Simulation summary

PET-MAD-S 1.6 (machine-learned potential) run on Ga2NP(11-20) surface in P3m1, 3.5 Å film finished: surface energy = 0.4 J/m2
WC run on hcp Gd in P6_3/mmc (remark: doubtful) finished: N(E) within ~0.2 eV of EF = 2.072 states/eV per atom, spin polarization near the Fermi level = -37.42 %
PBE run on InPdSn(11-20) surface in P3m1, 6.8 Å film finished: surface energy = 0.6 J/m2
PBEsol run on half-Heusler MgPtSb(110) surface, 9.0 Å film (remark: doubtful: it includes the strain energy of another functional's geometry) finished: surface energy = 1.1 J/m2
rigid-ion Morse (force field) run on MgO3Zn2(010) surface in Imm2, 14.7 Å film finished: surface energy = 1.3 J/m2
PBE run on HfTiGa4 in I-4m2, In substituting for Ga (next to 6 Ga, 2 Hf and 4 Ti), 1 in 16 (remark: doubtful: it includes the strain energy of another functional's geometry) finished: energy of substitution = 0.7 eV
vdW-DF-cx run on Ba2O6SnTi in P4mm, Ni substitutional on Sn, 1 in 4 (remark: doubtful: it includes the strain energy of another functional's geometry) finished: energy of substitution = 3.7 eV
PBEsol run on C4Hf3Ta in P4/mmm, Zr substitutional on Ta, 1 in 4 finished: N(E) within ~0.4 eV of EF = 0.190 states/eV per atom
PBE+D3 run on As2Ga2In3P3 in R3m (remark: doubtful: the gap is so narrow that the bands may be crossed or inverted) finished: computed electronic band gap = 0.1 eV
PBE+D3(BJ) run on Bi4S6Sb4SeTe5 in Pm finished: hole eff. mass (directional harmonic avg.) = 1.694 m_e, E_mix (ref. Bi2Sb2S3Se3 and Bi2Sb2S3Te3, both Cm) = 6.252 meV atom⁻¹
PBE+D3 run on InSbTe3 in R3m, two-dimensional (2D) nanosheet, 3 layers (remark: doubtful) finished: N(E) within ~0.2 eV of EF = 0.145 states/eV per atom
LDA run on AlGa3N4 in Cm finished: computed smallest valence-to-conduction band gap at the same k-point = 2.407 eV; vs observed: AlGa3N4 (alloy, P63mc): band gap = 3.95 eV (film, 106 nm, 300 K, spectroscopic ellipsometry)
PBEsol run on CdGa2O4 spinel, N substitutional on O, 12.5% N finished: computed largest eigenvalue gap in the neighborhood of the Fermi level = 0.746 eV, computed electronic gap between occupied and empty levels = 0.000 eV; vs observed: undoped CdGa2O4 (Fd-3m): band gap = 3.5 eV (powder, diffuse reflectance)
PET-OMat-S (machine-learned potential) run on BaSn2Zn2(100) surface in P4/nmm, 7.1 Å film finished: surface energy = 0.5 J/m2
rev-vdW-DF2 run on rhombohedral graphite (C) in R-3m, substitutional O, 1 in 32 finished: energy of substitution = 2.7 eV
PBEsol run on rock-salt CaO in Fm-3m, (001) surface, 7.2 Å film finished: ionisation energy = 4.1 eV
HSE06 run on P2Se3 in P2_1/c, two-dimensional (2D) nanosheet, 1 layer finished: computed smallest valence-to-conduction band gap at the same k-point = 2.926 eV
HSE06@PBE run on CdHgS4Zn2(11-20) surface in P3m1, 8.0 Å film finished: computed smallest valence-to-conduction band gap at the same k-point = 2.559 eV
PET-OMat-S (machine-learned potential) run on Ge5Si in P21, neutral Ge vacancy (site 2 of 4), 24-atom cell, Ge-rich finished: E_f = 2.7 eV
r2SCAN+D3(BJ) run on Mo4Se3Te5 in Pm finished: N(E) within ~0.4 eV of EF = 0.284 states/eV per atom
PBEsol run on Ge2SiSn in P-4m2 finished: mean atomic volume = 25 Å³ per atom
PBE run on Na2Se2Zn in Ibam, N substitutional on Se, 25% N (remark: doubtful) finished: maximum local spin moment = 0.264 Bohr magnetons
MACE-MPA-0 (machine-learned potential) run on HfO4Zr in I-4m2 finished: mean atomic volume = 15 Å³ per atom
LDA run on Y4SeSTe4 in Imm2, neutral Se-on-Te antisite (5-fold site), 30-atom cell, from the pure elements (remark: doubtful: it relaxed to a cell whose proportions differ from the given one's by over 8%) finished: E_f = -0.5 eV
PBEsol run on LiPd2Sn in Fm-3m finished: N(E) within ~0.4 eV of EF = 0.403 states/eV per atom
MACE-MPA-0 (machine-learned potential) run on PbSnTe2 in R-3m, neutral Pb interstitial, 28-atom cell, from the pure elements finished: E_f = 1.5 eV
LDA run on AlAsInP(11-20) surface in R3m, 4.1 Å film finished: computed electronic band gap = 1.8 eV
PBEsol run on CuZn in R-3m finished: mean atomic volume = 12 Å³ per atom; vs observed: CuZn (Pm-3m): volume = 12.77 Å³/atom (diffraction)
PBEsol+D3(BJ) run on CdZn2Se3 in Imm2 finished: computed electronic band gap = 1.1 eV
PBEsol run on ZrTi3Mo4Si8 in C2 finished: N(E) within ~0.4 eV of EF = 0.606 states/eV per atom
PBE run on Cu4Si2Zr3 in P31m, As substitutional on Si, 1 in 6 finished: energy of substitution = -0.2 eV
SevenNet-0 (machine-learned potential) run on CoCuFe2 in Pmmm (remark: doubtful: it relaxed to a cell whose proportions differ from the given one's by over 8%) finished: formation energy from the elements = 0.1 eV atom⁻¹